Simulation summary

* tetragonal CoGa₂Se₄ in I4̄2m, tetragonal, in the MnGa₂Se₄ lattice: hybrid DFT (HSE06) net moment 0.00 μB per atom
* cubic Laves phase LaCo₂: DFT-PBEsol net moment 0.15 μB per atom
* Sr2CoO3 in Immm: DFT-PBEsol net moment 0.23 μB per atom
* monoclinic MoFe₅ in C2/m, monoclinic: DFT (LDA) net moment 1.61 μB per atom
* tetragonal Ta₅Fe in P4/mmm, tetragonal, +2.4% (100) biaxial strain: r2SCAN+SOC net moment 0.11 μB per atom
* BaCoS2O8 in C2/m: DFT-PBEsol net moment 0.25 μB per atom
* tetragonal Ti₃Co₂Cu in P4/mmm, tetragonal, +1.5% (001) biaxial strain: rMS-RPBEl net moment 0.17 μB per atom
* rhombohedral Mn₂CoMoO₆ in R3, rhombohedral: optB88-vdW (remark: doubtful) net moment 0.50 μB per atom
* cubic ScCoPdIn in F4̄3m, cubic: optB88-vdW net moment 0.23 μB per atom
* tetragonal CeRuAsO in P4/nmm, tetragonal: hybrid DFT (HSE06) net moment 0.24 μB per atom
* perovskite strontium ferrate(IV), under uniaxial strain of +4.5% in the [001] direction: hybrid DFT (HSE06) net moment 0.80 μB per atom [experimental value: unstrained SrFeO3 (Pm-3m): saturation moment per atom = 0.7 μB (in a saturating field, 4 K, pulsed-field magnetization along [111])]
* VPd2Al in Fm-3m: AM05 (remark: not the ground state) net moment 0.44 μB per atom
* cubic IrCo₇ in Fm3̄m, cubic, in the IrRh₇ lattice: hybrid DFT (HSE06) net moment 1.97 μB per atom
* cubic nickel orthogermanate in Fd3̄m, cubic, +2% (001) biaxial strain: optB86b-vdW net moment 0.57 μB per atom
* cubic MnFe₂Si in Fm3̄m, cubic, -0.8% (110) biaxial strain: DFT (r2SCAN) net moment 0.75 μB per atom [experimental value: unstrained MnFe2Si (L2_1, Fm-3m): saturation moment per atom = 0.44 μB]
* Mn2InAl in P4/mmm: SCAN+rVV10 net moment 1.71 μB per atom